In the lab, C14H4Br10 (P-1) at ambient pressure shows a volume of 17.65 Å³/atom (273 K, diffraction). HSE06+D3 predicts that C₁₄H₄Br₁₀ (P1̄, no. 2) (under 3 GPa pressure) has a volume of 15 Å³ per atom.
Experimentally, WSi2 (hexagonal, P6222) has a band gap of 0.4 eV (film, resistivity vs temperature). WC gives hexagonal WSi2 (P6222) (+2% uniaxial strain along [0001], other dimensions held) (remark: doubtful: the gap is so narrow that the bands may be crossed or inverted) a calculated band gap of 0.1 eV.